Simulation summary

AlCeGe in #109, +3% uniaxial strain along [100] | PBEsol | cell length c: 14.63 Å | mass density: 6.077 g/cc | average nearest-neighbor distance: 2.689 Å | minimum first-shell distance around Al: 2.432 Å | d_max from Al to its first coordination shell: 2.457 Å | average Poisson strain: -0.894 %; vs experiment: unstrained AlCeGe (LaPtSi-type tetragonal, I41md): a = 4.292, c = 14.75 Å (single crystal, 250 K, single-crystal x-ray diffraction)
B4La2Pt3Ru3 in #191, -3% biaxial strain in the (10-10) plane | PBEsol | cell length c: 5.703 Å | mass density: 12.54 g/cc | average nearest-neighbor distance: 2.265 Å | minimum first-shell distance around La: 2.776 Å | d_max from La to its first coordination shell: 3.428 Å | strain component in the direction normal to (10-10): 3.190 %